monoclinic Ca5SrSe6 [C2/m, monoclinic]
functional: DFT-r2SCAN
volume: 26.9 Å³/atom

cubic ordered LaSe0.75S0.25 [Pm-3m, cubic]
functional: r2SCAN+D3(BJ)-ATM
volume: 27.4 Å³/atom

triclinic PdNiCo2Fe [P-1, triclinic]
functional: EAM (force field)
volume: 12.0 Å³/atom

Hg2SeTe [Pmn21]
functional: Stillinger-Weber (force field)
volume: 30.8 Å³/atom

Hf3Nb3Sn2 [R-3]
functional: DFT-PBEsol
volume: 19.6 Å³/atom

Sr2Sb [I4/mmm]
functional: DFT-r2SCAN
volume: 37.6 Å³/atom
expt.: volume 36.29 Å³/atom (diffraction)

tetragonal AlAgTe2 [I-42d, tetragonal]
functional: DFT-r2SCAN
volume: 30.7 Å³/atom
expt.: volume 29.31 Å³/atom (diffraction)

rhombohedral TlRuF6 [R-3m, rhombohedral]
functional: SevenNet-0 (machine-learned potential)
volume: 16.8 Å³/atom

monoclinic ZrS3 [P21/m, monoclinic]
functional: rev-vdW-DF2
volume: 20.7 Å³/atom

trigonal AlCu4 [P-3m1, trigonal]
functional: EAM (force field)
volume: 12.0 Å³/atom

CsGeBiBr6 [P312]
functional: PET-MAD-S 1.6 (machine-learned potential)
volume: 42.3 Å³/atom

tetragonal Rh2YCa [P4/mmm, tetragonal]
functional: r2SCAN+D3(BJ)-ATM
volume: 19.6 Å³/atom

orthorhombic SnAu [Pnma, orthorhombic]
functional: r2SCAN+rVV10
volume: 21.6 Å³/atom
expt.: SnAu (P63/mmc): volume 22.35 Å³/atom (diffraction)

tetragonal Al2AgNi3 [P4/mmm, tetragonal]
functional: PET-OMat-S (machine-learned potential)
volume: 12.7 Å³/atom

tetragonal AgNi6Ir [P4/mmm, tetragonal]
functional: DFT-r2SCAN
remark: doubtful
volume: 11.9 Å³/atom

monoclinic ordered ScSi0.25Ge0.75 [Cm, monoclinic]
functional: MACE-MPA-0 (machine-learned potential)
volume: 18.9 Å³/atom

triclinic AuNb5 [P-1, triclinic]
functional: HSE03
volume: 17.8 Å³/atom

orthorhombic PdRb2O2 [Cmc21, orthorhombic]
functional: r2SCAN+D3(BJ)
volume: 18.0 Å³/atom

orthorhombic Pd2SrSb [Pmmn, orthorhombic]
functional: DFT-r2SCAN
volume: 23.7 Å³/atom

monoclinic Po2Bi2Se [C2/m, monoclinic]
functional: rev-vdW-DF2
volume: 34.2 Å³/atom

monoclinic Cu9Ti [C2/m, monoclinic]
functional: DFT-PBEsol
volume: 11.8 Å³/atom

tetragonal ordered Nb2Se0.25S0.75 [I4mm, tetragonal]
functional: HSE06+D3(BJ)
volume: 16.2 Å³/atom

rhombohedral CoMgLiNaF6 [R3, rhombohedral]
functional: DFT-PBEsol
volume: 11.1 Å³/atom

cubic YPo [Fm-3m, cubic]
functional: r2SCAN-L
volume: 31.7 Å³/atom
expt.: volume 30.53 Å³/atom (diffraction)